Calculated properties

Calculations on rhombohedral ZnAlSbTe (space group R3m, #160) with GGA-PBEsol yield a lowest optical phonon at the zone centre (negative if imaginary) of 43.79 cm⁻¹.
Calculations on tetragonal Zr4Ti4SiGe3 (space group I4mm, #107) with r²SCAN yield a density of states within about 0.4 eV of the Fermi level of 0.772 states/eV per atom.
Calculations on orthorhombic ZrTa2C (space group Cmmm, #65) with r²SCAN yield a theoretical band gap of 0.00 eV.
With rVV10, we obtain for monoclinic WPtS3Se (space group Cm, #8) (remark: without LO-TO splitting) a highest zone-center phonon of 379 cm⁻¹.
With GGA-PBEsol, we obtain for triclinic Cs2Ga2BrCl5 (space group P1, #1) (+2% biaxial strain in the (001) plane) a lattice constant a of 6.310 Å, a lattice constant b of 7.367 Å, a lattice constant c of 8.329 Å, a density of 3.087 g/cm³, a mean distance to the nearest neighbour of 2.516 Å and a shortest distance from Cs to its first shell of neighbours of 3.514 Å.
Calculations on tetragonal SiO2 (space group I4/m, #87) with HSE yield a theoretical band gap of 8.60 eV. Experimentally, SiO2 (amorphous) has a band gap of 8.9 eV (approximate).
With PET-MAD-S 1.6 (machine-learned potential), we obtain for monoclinic HfReSn2S8 (space group C2/m, #12) a shear modulus (Hill average) of 25.20 GPa, a Young's modulus (Hill average) of 62.42 GPa, a Poisson's ratio (Hill average) of 0.239, a longitudinal speed of sound in a polycrystal of 3.764 km/s, a transverse speed of sound in a polycrystal of 2.205 km/s and an elastic Debye temperature of 256.2 K.
With SevenNet-l3i5 (machine-learned potential), we obtain for tetragonal Ta4CN (space group I-4m2, #119) (remark: without LO-TO splitting) a highest zone-center phonon of 653 cm⁻¹.
Calculations on rhombohedral Sc2TeS (space group R3m, #160) (+2% biaxial strain in the (11-20) plane, other dimensions held) with HSE (remark: doubtful: the average over energy may be far from the value at the Fermi level itself, and can even change the other way) yield a density of states within about 0.2 eV of the Fermi level of 0.165 states/eV per atom.
Calculations on tetragonal AgLiIn2Se4 (space group I-4, #82) with GGA-PBEsol (remark: doubtful) yield a mean electronic relative permittivity of 7.844 and a long-wavelength refractive index (mean over directions) of 2.801.
With HISS+SOC, we obtain for orthorhombic Zr2AuAg (space group Pmmm, #47) (remark: doubtful: it relaxed to a cell whose proportions differ from the given one's by over 8%) a volume of 19.6 Å³ per atom.
With HSE, we obtain for tetragonal LaRhPb3 (space group I4mm, #107) a lowest optical phonon at the zone centre (negative if imaginary) of 53.01 cm⁻¹.
With OFR2, we obtain for orthorhombic Sr2Au (space group Pnnm, #58) (+2.4% biaxial strain in the (010) plane) a volume of 41.2 Å³ per atom.
Calculations on BaIn2 (space group Fd-3m) with SevenNet-0 (machine-learned potential) yield a volume of 33.2 Å³ per atom.
With PET-MAD-S 1.6 (machine-learned potential), we obtain for BaLaPd2P2 (space group P-3m1) (at 6 GPa) (remark: without LO-TO splitting) a highest zone-center phonon of 270 cm⁻¹.
Calculations on rhombohedral MgHg3ZnTe5 (space group R3m, #160) with SOGGA11 yield an electron effective mass of 0.07 electron masses.
With r²SCAN, we obtain for rhombohedral Sc2Pd3In2 (space group R-3m, #166) a resistivity from phonons at 300 K (in the basal plane) of 34.29 μΩ cm, a resistivity from phonons at 300 K (along c) of 15.90 μΩ cm, an electron-phonon coupling constant λ of 0.247 and an electrons' mean free path at 300 K of 11.36 nm.
Calculations on monoclinic CsHF (space group C2/m, #12) (-1.5% uniaxial strain along [100]) with GGA-PBEsol yield a longest distance from H to its first shell of neighbours of 0.773 Å and a mean transverse strain of 0.224 %.
With HSE12s+SOC, we obtain for orthorhombic Rb2PtS2 (space group Immm, #71) a volume of 26.5 Å³ per atom. In experiments on it, the volume is 26.33 Å³/atom (diffraction).
Calculations on cubic Na2SnH6 (space group Fm-3m, #225) with r²SCAN yield a density of 2.582 g/cm³, a mean distance to the nearest neighbour of 2.050 Å, a lattice constant a of 7.602 Å and a mean distance from the Na site to its 12 nearest neighbours of 2.688 Å.
Calculations on hexagonal Li6SbAs (space group P-6m2, #187) (1 + 1 superlattice) with r²SCAN yield a volume of 18.0 Å³ per atom.
With r²SCAN, we obtain for monoclinic Os2O5 (space group C2/m, #12) (remark: without LO-TO splitting) a highest zone-center phonon of 850 cm⁻¹.
Calculations on rhombohedral BaPO3 (space group R3m, #160) with DFT-LDA yield an electron effective mass of 1.19 electron masses.
Calculations on hexagonal W6Ge2P (space group P-62m, #189) with vdW-DF-cx (remark: doubtful: it includes the strain energy of another functional's geometry) yield a formation energy of 0.15 eV per atom.